DFT results

InS in R3̄m (sheared by +4.5% between the [112̄0] and [0001] axes) was studied in r²SCANh, where its calculated min. direct gap equals 1.793 eV. In the lab, unstrained InS (orthorhombic, Pnnm) shows a smallest direct gap of 2.58 eV (single crystal, 10 K, optical absorption).